First-principles data

| crystal | symmetry | system | theory | remark | result | experiment |
|---|---|---|---|---|---|---|
| minium (Pb<sub>3</sub>O<sub>4</sub>) | - | [110] axis strained uniaxially by -1.2% | GGA-PBEsol | - | m<sub>e</sub>* 0.35 m_e | - |
| monoclinic In<sub>2</sub>MnHf<sub>2</sub>S<sub>6</sub> | No. 12 | - | r²SCAN | - | maximum atom-resolved spin moment 4.318 Bohr magnetons | - |
| VTl2F4 | I4/mmm | -2% biaxial strain in the (110) plane | PBEsol+DMFT | - | largest local d moment surviving at long times in the paramagnet 2.956 Bohr magnetons; largest instantaneous d-shell moment m<sub>inst</sub> 2.998 Bohr magnetons | - |
| stillwellite-type PbBPO<sub>5</sub> | - | pressure: 3 GPa | HSE | - | calculated bandgap 6.16 eV | - |
| trigonal Ta<sub>3</sub>WTi<sub>2</sub>C<sub>6</sub> | No. 164 | - | GGA-PBEsol | - | electronic density of states near the Fermi level (within about 0.4 eV) 0.324 states/eV per atom | - |
| orthorhombic La<sub>4</sub>AsPTe<sub>2</sub> | No. 25 | -1% (001) biaxial strain | r²SCAN | - | atomic volume 31.1 Å3/atom | - |
| Pd5Ag | C2/m | +1% biaxial strain in the (001) plane | r²SCAN+D3(BJ)-ATM | - | electronic density of states near the Fermi level (within about 0.2 eV) 1.611 states/eV per atom; strain-induced change in total energy 2.630 meV/atom; mean in-plane stress (negative in compression) 2.659 GPa | - |
| rhombohedral Ge<sub>3</sub>Pb<sub>6</sub>C | No. 160 | - | PET-OMAD-S (machine-learned potential) | - | lowest optical phonon frequency at Γ (imaginary shown as negative) 12.11 1/cm | - |
| orthorhombic C<sub>3</sub>H<sub>5</sub>N<sub>3</sub>O<sub>8</sub> | No. 36 | - | DFT-LDA | - | atomic volume 9.2 Å3/atom | volume = 10.48 Å³/atom (293 K, diffraction) |
| InGeTe3 | P-31m | +1% biaxial strain in the (0001) plane | N12-SX | - | calculated lowest direct band-gap energy E<sub>dir</sub> 1.277 eV | - |
| rhombohedral Mg<sub>2</sub>Sn<sub>5</sub>S<sub>5</sub>Se<sub>2</sub> | No. 160 | (10-10) in-plane biaxial strain of -2.4%, no out-of-plane cell relaxation | HSE | - | electronic density of states near the Fermi level (within about 0.4 eV) 0.042 states/eV per atom | - |
| monoclinic CsK<sub>2</sub>TlCl<sub>4</sub> | No. 10 | - | r²SCAN | - | calculated bandgap 4.48 eV | - |
| tetragonal Sc<sub>2</sub>LiCu<sub>2</sub> | No. 139 | - | r²SCAN | - | compression modulus 55 GPa | - |
| alpha-BaCu<sub>2</sub>Se<sub>2</sub> | - | +1.2% (001) biaxial strain | evGW0@r²SCAN | - | calculated bandgap 1.29 eV | unstrained BaCu2Se2 (Pnma): band gap = 1.63 eV (diffuse reflectance) |
| IrCo3Ni2 | Amm2 | - | HSE12s | doubtful: the cell isn't fully relaxed | atomic volume 13.2 Å3/atom | - |
| FeB-type MnB | - | ↑↓↑↓ spin order | GGA-PBEsol | - | maximum atom-resolved spin moment 1.071 Bohr magnetons; energy difference ΔE with respect to the FM-initialised solution 147.2 meV per Mn atom; electronic density of states near the Fermi level (within about 0.4 eV) 1.063 states/eV per atom | - |
| cubic Ba<sub>4</sub>Al<sub>6</sub>O<sub>12</sub>S | No. 217 | - | GGA-PBEsol | - | m<sub>e</sub>* 0.42 m_e | - |
| CdO | Fm-3m | - | DFT-LDA | - | electronic density of states near the Fermi level (within about 0.4 eV) 0.304 states/eV per atom | - |
| ZnAl2O4 spinel | Fd-3m | +3.6% biaxial strain in the (111) plane | GGA-PBEsol | - | harmonic mean of the directional hole effective masses 0.820 m_e; strain-induced change in total energy 30.59 meV/atom; mean in-plane stress (negative in compression) 13.78 GPa | - |
| monoclinic BaSrIn<sub>4</sub>O<sub>8</sub> | No. 6 | pressure: 8 GPa | r²SCAN | - | lattice parameter along the a axis 6.235 Å; lattice constant b 4.234 Å; c 7.795 Å; density 6.684 g/cm³; mean distance to the closest neighbouring atom 2.192 Å; shortest bond length from O to its first coordination sphere 2.126 Å | - |
| MoRhNi2 | P4/mmm | - | GGA-PBEsol | - | polycrystalline longitudinal sound velocity 6.089 km/s; shear sound speed (polycrystalline) 3.004 km/s; Debye temperature from elastic constants 434.5 K | - |
| tetragonal Nb<sub>7</sub>Mo | No. 123 | +0.75% (110) biaxial strain | MS-B86bl | - | calculated bandgap 0.00 eV | - |
| tetragonal MnAu<sub>4</sub>Mg<sub>3</sub> | No. 139 | - | PBEsol+DMFT | - | calculated bandgap 0.00 eV | - |
| tetragonal NaAlSiS<sub>4</sub> | No. 82 | at the lattice parameters of AgAlSiS<sub>4</sub> | HSE | - | calculated lowest direct band-gap energy E<sub>dir</sub> 5.022 eV | - |